Simulation summary

When a zinc-on-gallium substitution in InGaAsSb (space group No. 160) (under +1.5% of biaxial strain in the (0001) plane (on the ordered crystal's own axes), 14.3% Zn) is calculated with DFT-LDA, the lattice parameter along the a axis is 4.332 Å, the lattice parameter c is 21.00 Å, the average distance from the dopant site to its 4 nearest neighbors is 2.574 Å and the relative change in mean atomic volume is 0.166 %.

When a bismuth-on-lead substitution in TaPbS₂ (space group No. 194) (1 in 8) is calculated with DFT-LDA, the lattice parameter along the a axis is 3.305 Å, the lattice parameter c is 17.63 Å, the average distance from the dopant site to its 2 nearest neighbors is 2.853 Å and the relative change in mean atomic volume is 0.116 %.

When HfSn2 (space group P6222) is calculated with r2SCAN meta-GGA, the lattice parameter along the a axis is 5.511 Å and the lattice parameter c is 7.625 Å. Measurements on it find a = 5.482, c = 7.611 Å (polycrystal, powder X-ray diffraction).

When CrF3 (space group R-3c) is calculated with DFT (PBE), the lattice parameter along the a axis is 5.066 Å and the lattice parameter c is 13.34 Å. When CrF3 (R-3c) is measured, a = 4.986, c = 13.214 Å (time-of-flight neutron powder diffraction).

We ran DFT (PBEsol) on zinc-blende CuCl (space group F-43m) and found that its lattice parameter along the a axis is 5.296 Å, its D_calc is 4.428 g/cm³, its average distance from each atom to its closest neighbor is 2.293 Å and its average bond length from Cl to its 4 closest atoms is 2.293 Å. In the lab, it shows a = 5.42 Å (ZnS type) and a density of 4.19 g/cm³.

We ran DFT (PBEsol) on PdNiSi4 (space group R-3m) and found that its lattice parameter along the a axis is 3.938 Å and its lattice parameter c is 19.41 Å.

We ran DFT (PBEsol) on rhombohedral Sb (space group R-3m) and found that its lattice parameter along the a axis is 4.327 Å, its lattice parameter c is 11.05 Å, its D_calc is 6.770 g/cm³, its average distance from each atom to its closest neighbor is 2.931 Å and its shortest nearest-neighbor distance is 2.931 Å. In the lab, it shows a = 4.307, c = 11.273 Å (A7, 299 K) and a density of 6.691 g/cm³ (trigonal, single crystal, 298 K).

We ran DFT (PBE) on a titanium-on-scandium substitution in ScHf₃ (space group No. 194) (1 in 6) and found that its lattice parameter along the a axis is 6.412 Å, its lattice parameter c is 5.033 Å, its average distance from the dopant site to its 12 nearest neighbors is 3.131 Å and its relative change in mean atomic volume is -1.136 %.

When PbSnSeTe (space group No. 160) is calculated with DFT (PBEsol), the lattice parameter along the a axis is 4.380 Å and the lattice parameter c is 21.45 Å.

We ran r2SCAN meta-GGA on In2PSb (space group P3m1) and found that its lattice parameter along the a axis is 4.391 Å and its lattice parameter c is 7.259 Å.

We ran DFT (PBE) on Ir2Al9 (space group P21/c) and found that its lattice parameter along the a axis is 6.395 Å, its lattice constant b is 6.472 Å, its lattice parameter c is 8.764 Å, its D_calc is 5.766 g/cm³, its average distance from each atom to its closest neighbor is 2.539 Å and its lattice angle β of the conventional cell is 95.00 degrees. Experimentally, Ir2Al9 (P21/c) has a = 6.378 Å (X-ray diffraction, on the paper's own axes).

We ran rev-vdW-DF2 on SnGe₄SeTe₄ (space group No. 8) and found that its lattice parameter along the a axis is 7.305 Å, its lattice constant b is 4.217 Å and its lattice parameter c is 18.13 Å.

We ran DFT-LDA on TiSi (space group No. 65) and found that its lattice parameter along the a axis is 3.586 Å, its lattice constant b is 4.087 Å, its lattice parameter c is 3.766 Å, its D_calc is 4.569 g/cm³, its average distance from each atom to its closest neighbor is 2.600 Å and its shortest nearest-neighbor distance is 2.600 Å. In the lab, TiSi (orthorhombic, Pnma) shows a density of 4.34 g/cm³ (printed as specific gravity).

We ran DFT (PBE) on a bismuth-on-calcium substitution in SrCaF₄ (space group No. 123) (1 in 4) and found that its lattice parameter along the a axis is 4.101 Å, its lattice parameter c is 5.718 Å, its average distance from the dopant site to its 8 nearest neighbors is 2.594 Å and its relative change in mean atomic volume is 4.230 %.

We ran DFT (PBEsol) on In₃GaN₄ (space group No. 111) (under +0.75% of biaxial strain in the (001) plane) and found that its lattice parameter along the a axis is 4.900 Å and its lattice parameter c is 4.797 Å.

When a (110) thin film of CoFe (about 8 Å thick) is calculated with DFT (PBE), the lattice parameter along the a axis is 2.845 Å, the lattice constant b is 4.024 Å, the average distance from each atom to its closest neighbor is 2.417 Å and the thickness excluding van der Waals radii is 6.080 Å.

When Co₂NiSi₆ (space group No. 164) is calculated with DFT (PBEsol), the lattice parameter along the a axis is 3.757 Å, the lattice parameter c is 9.262 Å, the D_calc is 5.062 g/cm³, the average distance from each atom to its closest neighbor is 2.283 Å and the shortest nearest-neighbor distance is 2.264 Å.

We ran r2SCAN+D3(BJ) on an arsenic-on-selenium substitution in ZrSnS₂Se₂ (space group No. 10) (1 in 8) and found that its lattice parameter along the a axis is 5.912 Å, its lattice constant b is 3.719 Å, its lattice parameter c is 6.697 Å, its average distance from the dopant site to its 3 nearest neighbors is 2.724 Å and its relative change in mean atomic volume is -0.999 %.

When Sc₂O₃ (space group No. 167) is calculated with DFT (PBE), the lattice parameter along the a axis is 5.372 Å, the lattice parameter c is 14.36 Å, the D_calc is 3.830 g/cm³, the average distance from each atom to its closest neighbor is 2.079 Å and the average bond length from Sc to its 6 closest atoms is 2.147 Å. Measurements on Sc2O3 (Ia-3) find a density of 3.86 g/cm³ (calculated theoretical (pore-free) density).

We ran DFT (PBEsol) on Cu2MnPtS4 (space group Fmm2) and found that its lattice parameter along the a axis is 7.316 Å, its lattice constant b is 7.529 Å, its lattice parameter c is 10.06 Å, its D_calc is 6.056 g/cm³, its average distance from each atom to its closest neighbor is 2.192 Å and its average bond length from Pt to its 4 closest atoms is 2.328 Å.

We ran DFT (PBE) on a manganese-on-lithium substitution in B1 LiH (1 in 27) and found that its lattice parameter along the a axis is 4.003 Å, its average distance from the dopant site to its 6 nearest neighbors is 1.747 Å and its relative change in mean atomic volume is -1.617 %.

When CuFeTi₂O₆ (space group No. 146) is calculated with DFT (PBEsol), the lattice parameter along the a axis is 5.040 Å and the lattice parameter c is 13.82 Å.

We ran DFT (PBE) on Ge₂Si (space group No. 156) and found that its lattice parameter along the a axis is 4.006 Å and its lattice parameter c is 19.57 Å.

We ran DFT (PBEsol) on PtPdGeSi (space group No. 31) and found that its lattice parameter along the a axis is 3.574 Å, its lattice constant b is 5.684 Å, its lattice parameter c is 6.045 Å, its D_calc is 10.88 g/cm³, its average distance from each atom to its closest neighbor is 2.447 Å and its shortest nearest-neighbor distance is 2.417 Å.